β-CdTeO3 (Pnma) was studied in HSE06 hybrid DFT, where its calculated least direct gap equals 3.93 eV.

Within HSE06 hybrid DFT, AlLiSi₂N₄ (Pc) is found to have a calculated least direct gap of 6.30 eV.

HgZnGeS4 (I-4) was studied in r2SCAN+rVV10, where its calculated least direct gap equals 1.80 eV.

CaCu₂NiV₂O₁₀H₂ (P2₁) was studied in r2SCAN meta-GGA, where its calculated least direct gap equals 1.01 eV.

Within HSE06 hybrid DFT, barium platinate (Pnma) is found to have a calculated least direct gap of 3.85 eV, a density of 8.16 g/cm³ and an energy above competing phases of -67 meV/atom.

tantalum oxynitride (Pca2₁) was studied in r2SCANh, where its calculated least direct gap equals 2.85 eV, its calculated band gap with spin-orbit coupling equals 2.85 eV, its density equals 11.30 g/cm³ and its energy above competing phases equals 60 meV/atom. Experiment gives TaON (C2/m) a smallest direct gap of 2.59 eV (powder, optical). Experiment gives TaON (phase not stated) a band gap of 2.4 eV (n-type).

Within r2SCAN+rVV10, arsenic trisulfide (C2) is found to have a calculated least direct gap of 1.60 eV. As measured, As2S3 (phase not stated) has a smallest direct gap of 2.8 eV (single crystal, absorption).

HgTl₂S₄ (P2₁2₁2₁) was studied in HSE06 hybrid DFT, where its calculated least direct gap equals 1.27 eV.

Within HSE06+D3, Sn₂Bi₂Te₂S₃ (P-3m1) is found to have a calculated least direct gap of 0.16 eV, a density of 6.90 g/cm³ and an energy above competing phases of 46 meV/atom.

Within HSE06 hybrid DFT, ZnMgSi₂As₄ (I-4) is found to have a calculated least direct gap of 1.81 eV.

hexagonal perovskite Ta₄Ba₅O₁₅ was studied in HSE06 hybrid DFT, where its calculated least direct gap equals 4.58 eV.

Within HSE06 hybrid DFT, Rh₂Co₄O₉ (P-3c1) is found to have a calculated least direct gap of 2.82 eV and a calculated band gap with spin-orbit coupling of 2.67 eV.

Within HSE06 hybrid DFT, RbNbS2 (P-6m2) is found to have a calculated least direct gap of 1.46 eV.

magnesium cyanamide (R-3m) was studied in HSE06 hybrid DFT, where its calculated least direct gap equals 5.96 eV.

Within HSE06+D3, ZnGe2O2N2 (R-3m) is found to have a calculated least direct gap of 4.02 eV, a density of 5.87 g/cm³ and an energy above competing phases of 62 meV/atom.

Within r2SCAN+rVV10, ScRhTe (F-43m) is found to have a calculated least direct gap of 0.86 eV.